Calculated properties

Formula	Space group	System	Method	Remark	Result	experiment
LaSF	R-3m	-	LC-ωPBE	-	computed smallest direct gap 9.281 eV	LaSF (P4/nmm): band gap 2.8 eV (optical absorption edge)
Ba₂Sc₂O₅	P4/mmm, no. 123	lattice fixed to that of Ba₂In₂O₅	DFT-r2SCAN	-	computed smallest direct gap 1.894 eV	-
LiHfRhSi	F4̄3m, no. 216	-	DFT-r2SCAN	-	computed smallest direct gap 2.246 eV	-
ordered Zn₀.₂Hg₀.₈S₀.₈Te₀.₂	I4̄, no. 82	-	DFT-r2SCAN	-	computed smallest direct gap 0.153 eV	-
ordered Ga₀.₇₅Al₀.₂₅P₀.₂₅As₀.₇₅	R3m, no. 160	under biaxial strain of +1.2% in the (112̄0) plane	DD-r2SCANH	-	computed smallest direct gap 1.688 eV	-
ordered Ga₀.₇₅Al₀.₂₅As	Pmm2, no. 25	-	SCAN0	-	computed smallest direct gap 2.401 eV	Ga0.75Al0.25As (alloy, F-43m): band gap 1.81 eV (film, 300 K, direct, reflectivity)
Mg₃Cd₃Se₂Te₄	P3m1, no. 156	(0001) plane strained biaxially by +1%, remaining dimensions unchanged	DFT-HSE06	-	computed smallest direct gap 1.736 eV	-
K₃Ag₃Bi₂	R3̄m, no. 166	-	LDA (VWN)	-	computed smallest direct gap 1.033 eV	-
CsLiCdS₂	I4̄m2, no. 119	-	DFT (LDA)	-	computed smallest direct gap 1.883 eV	-
In₄SnO₈	C2/m, no. 12	ε_[001] = -1.6%, uniaxial	DFT-HSE06	-	computed smallest direct gap 2.761 eV	-
CdMg₅S₅Se	P3m1, no. 156	-	DFT-r2SCAN	-	computed smallest direct gap 2.804 eV	-
Mg₂SnO₄	C2/m, no. 12	-	Hartree-Fock+SOC	-	computed smallest direct gap 13.15 eV	-
NaAlHfO4	I-4	-	DFT-HSE06	-	computed smallest direct gap 5.753 eV	-
GaAl₅Sb₆	C222, no. 21	-	HSE12	-	computed smallest direct gap 1.795 eV	-
orthorhombic SnSe	Pnma, no. 62	ε_[100] = -0.8%, uniaxial	mTASK	-	computed smallest direct gap 1.778 eV	unstrained SnSe (orthorhombic (GeS-type, Pnma)): smallest direct gap 1.07 eV (single crystal, 20 K, photoreflectance)
AgBiF₄	I4₁/amd, no. 141	-	DFT-r2SCAN	-	computed smallest direct gap 3.473 eV	-
ZnO	F-43m	+2.4% uniaxial strain along [001]	PBEsol0	-	computed smallest direct gap 3.031 eV; strain energy 1.376 meV per atom; σ_uniaxial (tensile > 0) 1.661 GPa	unstrained ZnO (zinc blende, F-43m): band gap 3.27 eV
Rb2TiBr6	I4/m	-	TASK	-	computed smallest direct gap 2.124 eV	-
BiSe2S3F	P1	-	HSE06+D3(BJ)	-	computed smallest direct gap 1.187 eV	-
Hf2SnSe6	P-3m1	-	rVV10	-	computed smallest direct gap 0.920 eV	-
LiAsF6	Fm-3m	-	DFT-HSE06	-	computed smallest direct gap 8.166 eV	-
YScAl₂N₄	R3m, no. 160	(101̄0) plane strained biaxially by -2.4%, remaining dimensions unchanged	DFT-PBEsol	doubtful: the gap is so narrow that the bands may be crossed or inverted	computed smallest direct gap 1.019 eV	-
ordered Sn₀.₅Si₀.₅PbO₄	Immm, no. 71	lattice fixed to that of SnGe₂SiO₈	DSH	-	computed smallest direct gap 5.118 eV	-
Li₃NbO₄	I4/mmm, no. 139	-	DFT-HSE06	-	computed smallest direct gap 2.690 eV	-
2H-WTe₂	-	+1.6% strain along [0001], no Poisson relaxation	r2SCAN+rVV10	-	computed smallest direct gap 1.092 eV	-
half-Heusler HfRhAs	-	-	DFT-r2SCAN	-	computed smallest direct gap 0.693 eV	-
Be₃ZnSe₄	P4̄3m, no. 215	under biaxial strain of +1.5% in the (110) plane	DFT-HSE06	-	computed smallest direct gap 3.508 eV	-
ThNBr	P4/nmm, no. 129	(001) plane strained biaxially by -1.5%, remaining dimensions unchanged	DFT-HSE06	doubtful: it relaxed to a cell whose proportions differ from the given one's by over 8%	computed smallest direct gap 4.078 eV; strain energy 6.539 meV per atom; mean in-plane stress σ∥ (positive = tensile) -2.987 GPa	-
MgCdZnO3	P3m1	-1% biaxial strain in the (0001) plane	B1WC	-	computed smallest direct gap 1.809 eV	-
ordered LiMg₀.₅Zn₀.₅H₃	R3, no. 146	under 12 GPa	GW (G0W0 from PBE)	-	computed smallest direct gap 5.061 eV	-
CaSb2HfO6	R3	on the lattice of CaSb2TiO6	HSEsol	-	computed smallest direct gap 4.030 eV	-
HgPtCl₆	C2/m, no. 12	ε_[001] = +1.5%, uniaxial	RS-DDH	-	computed smallest direct gap 3.178 eV	-